* ordered LiTa₀.₅Nb₀.₅S₃ (R3, No. 146), under biaxial strain of -1% in the (0001) plane: DFT (PBE) energy difference ΔE with respect to the unstrained lattice 1.158 meV per atom, avg. in-plane stress (+ = tension) -0.962 GPa
* MgZnO2 (R3m), -2.25% biaxial strain in the (10-10) plane, other dimensions held: PET-OMAD-S (machine-learned potential) (remark: without LO-TO splitting) highest-frequency Γ mode without LO–TO splitting 573 cm⁻¹
* CaZrO₃ (P3m1, No. 156), under biaxial strain of +2% in the (0001) plane: GW (G₀W₀@PBE) computed direct gap Eg,dir 5.400 eV
* ordered Cd₀.₅Zn₀.₅O (Pmn2₁, No. 31), ordered, space group Pm, 50% unlike pairs: DFT (PBEsol) ΔE vs. P3m1 order -29.73 meV per atom
* RuFe (Pm-3m): DFT (r2SCAN) (remark: doubtful) cell volume per atom 13.1 Å³ per atom
* Fe₂PI (P3m1, No. 156), same cell size and shape as Mn₂PI: DFT (LDA) magnetic moment 1.44 μ_B/atom
* ordered Zr₀.₅Ti₀.₅O₂ (P4̄m2, No. 115): HSE03 computed direct gap Eg,dir 3.767 eV [observed: Zr0.5Ti0.5O2 (alloy, Pbcn): band gap = 3.65 eV (diffuse reflectance at room temperature)]
* Zr₂VWTe₈, freestanding sheet: DFT (LDA) (remark: not the ground state; doubtful) magnetic moment 0.15 μ_B/atom
* Pt₄Zn₃Sn₃ (P2/m, No. 10): LDA (VWN) density of states within about 0.2 eV of the Fermi energy 0.285 states/eV per atom
* Ge₂Ga₂O₅ (P3̄m1, No. 164): DFT (LDA) ΔHf -1.46 eV/atom
* Ca2NiWO6 (I4/m): DFT (r2SCAN) ΔHf -2.62 eV/atom
* CoPtPd2Si4 (Pm), +3% uniaxial strain along [010]: DFT (PBE) density of states within about 0.2 eV of the Fermi energy 0.257 states/eV per atom